At the r²SCAN+rVV10 level, As4Se6 in Fd-3m shows a cell volume per atom of 36.9 Å³ per atom. In experiments on As4Se6 (P21/c), the volume is 25.62 Å³/atom (diffraction).